When rhombohedral LaLi2RbCl6 (R-3, #148) is calculated with SevenNet-l3i5 (machine-learned potential), the Voigt–Reuss–Hill shear modulus is 5.77 GPa, the isotropic Young's modulus in the Voigt–Reuss–Hill (VRH) scheme is 15.12 GPa, the elastic constant C11 is 25.91 GPa, the elastic constant C12 is 10.84 GPa, the elastic constant C13 is 7.52 GPa and the elastic constant C33 is 17.98 GPa. When tetragonal Al2NiRu2 (I4mm, #107) is calculated with MACE-MPA-0 (machine-learned potential), the formation energy per atom is -0.44 eV per atom. When CdBH5 (C2/c) (-1% biaxial strain in the (001) plane) is calculated with hybrid DFT (HSE06), the longest Cd–neighbour distance in the first coordination sphere is 1.836 Å. When monoclinic CoAuNa2O4 (Pm, #6) is calculated with hybrid DFT (HSE06), the magnetization M is 0.00 μB/atom. When Ti2N (P42/mnm) is measured, the formation enthalpy is -397.4 kJ/mol (handbook value quoted as experimental). When delta′-Ti2N (I41/amd) is calculated with DFT (r2SCAN), the formation energy per atom is -1.47 eV per atom. When hexagonal scandium polonide (P63/mmc, #194) is calculated with DFT (PBEsol), the lowest zone-centre optic mode frequency (negative when imaginary) is 75.16 cm^-1. We ran DFT (PBEsol) on CdSbO2Cl (C2/m) (remark: doubtful) and found that its hole effective mass (harmonic mean over directions) is 1.579 m_e. When cubic CaLi2Ge (Fm-3m, #225) is calculated with SCAN (remark: doubtful: it includes the strain energy of another functional's geometry), the formation energy per atom is -0.45 eV per atom. We ran DFT (PBEsol) on monoclinic CdZnCs4Sb2H2 (Pm, #6) (remark: doubtful) and found that its hole effective mass (harmonic mean over directions) is 0.388 m_e. We ran hybrid DFT (HSE06) on tetragonal ZnIr4Ca2Si3 (P-4m2, #115) and found that its density of states within about 0.2 eV of the Fermi energy is 0.248 states/eV per atom, its Voigt–Reuss–Hill shear modulus is 59.63 GPa, its isotropic Young's modulus in the Voigt–Reuss–Hill (VRH) scheme is 159.4 GPa, its elastic constant C11 is 247.3 GPa, its elastic constant C12 is 109.0 GPa and its elastic constant C13 is 129.4 GPa. We ran SCAN0 on trigonal Lu2Ge2O5 (P-3m1, #164) and found that its theoretical smallest direct gap is 2.381 eV and its 50th-percentile optical transition energy is 7.089 eV. We ran revTPSS on monoclinic ZrCu (Cm, #8) (-4.5% strain applied along the [001] axis) and found that its density of states within about 0.2 eV of the Fermi energy is 0.987 states/eV per atom. When monoclinic ordered Cs0.5Na0.5O (C2/c, #15) is calculated with LAK (remark: doubtful: it includes the strain energy of another functional's geometry), the formation energy per atom is -1.18 eV per atom. We ran DFT (PBEsol) on hexagonal SnCoNb (P-62m, #189) and found that its formation energy per atom is -0.14 eV per atom. When tetragonal ZnCuBaGe2 (I-4m2, #119) is calculated with r2SCAN+SOC, the density of states within about 0.2 eV of the Fermi energy is 0.298 states/eV per atom. When trigonal ZnCd2Mg3Se6 (P3m1, #156) is calculated with SG4, the cell volume per atom is 26.2 A^3/atom. We ran hybrid DFT (HSE06) on rhombohedral Ge3S5Se (R3, #146) and found that its theoretical smallest direct gap is 1.515 eV. When Cd3Be2Te5 (Imm2) is calculated with DFT (r2SCAN), the cell volume per atom is 29.7 A^3/atom. When Ag2CuIn (P3m1) (at 12 GPa) is calculated with DFT (r2SCAN) (remark: doubtful), the density of states within about 0.2 eV of the Fermi energy is 0.236 states/eV per atom and the avg. Fermi velocity vF is 11.37 10⁵ m/s. We ran DFT (PBEsol) on tetragonal Rb2Cd2SbBi (P4mm, #99) and found that its Voigt–Reuss–Hill shear modulus is 11.05 GPa, its isotropic Young's modulus in the Voigt–Reuss–Hill (VRH) scheme is 28.21 GPa, its elastic constant C11 is 44.53 GPa, its elastic constant C12 is 11.32 GPa, its elastic constant C13 is 12.94 GPa and its elastic constant C33 is 28.78 GPa. We ran DFT (PBEsol) on rorisite (CaFCl) (P4/nmm) (-1.2% biaxial strain in the (001) plane) and found that its lowest zone-centre optic mode frequency (negative when imaginary) is 144.8 cm^-1. We ran HSE06+BSE on rhombohedral ytterbium oxychloride (R-3m, #166) (-1% strain applied along the [11-20] axis) and found that its binding energy of the lowest zero-momentum exciton is 0.932 eV, its lowest bright exciton energy is 5.851 eV and its 589 nm refractive index with excitonic contributions included is 1.982. When Ba2AgSbO6 (I4/m) (-1.2% uniaxial strain along [001]) is calculated with DFT (r2SCAN), the cell volume per atom is 14.5 A^3/atom. We ran SevenNet-l3i5+D3(BJ) (machine-learned potential) on Sb3As5O14 (P-1) and found that its formation energy per atom is -1.23 eV per atom. When monoclinic BaSbAs2 (C2/m, #12) (at 4 GPa) is calculated with SG4, the density of states within about 0.2 eV of the Fermi energy is 0.184 states/eV per atom. We ran DFT (r2SCAN) on monoclinic ordered Mg0.5Hg0.5S (C2/c, #15) and found that its theoretical VBM–CBM gap is 2.38 eV. We ran DFT (PBEsol) on orthorhombic PdZr2Si2 (Immm, #71) (at 1.5 GPa) and found that its cell volume per atom is 16.5 A^3/atom. We ran HSE06+D3 on monoclinic C14H24Sn2 (C2/m, #12) and found that its theoretical smallest direct gap is 5.770 eV and its hole effective mass (harmonic mean over directions) is 2.523 m_e. When Hf3TiC2S2 (P-3m1) (P-3m1 order with 5% unlike pairs) is calculated with DFT (LDA), the density of states within about 0.4 eV of the Fermi energy is 0.228 states/eV per atom. When CdGa2S2Se2 (P1) is calculated with hybrid DFT (HSE06), the elastic-constant Debye temperature TD is 249.8 K. We ran SCAN+rVV10 on rhombohedral MoW4Ta2 (R-3m, #166) (-1.2% strain applied along the [0001] axis) and found that its density of states within about 0.2 eV of the Fermi energy is 0.390 states/eV per atom. When triclinic CoFeBa6C8 (P-1, #2) is calculated with BEEF-vdW, the density of states within about 0.4 eV of the Fermi energy is 0.458 states/eV per atom, the spin polarisation of the electronic states near the Fermi level is -29.48 % and the largest on-site spin moment is 1.452 μB.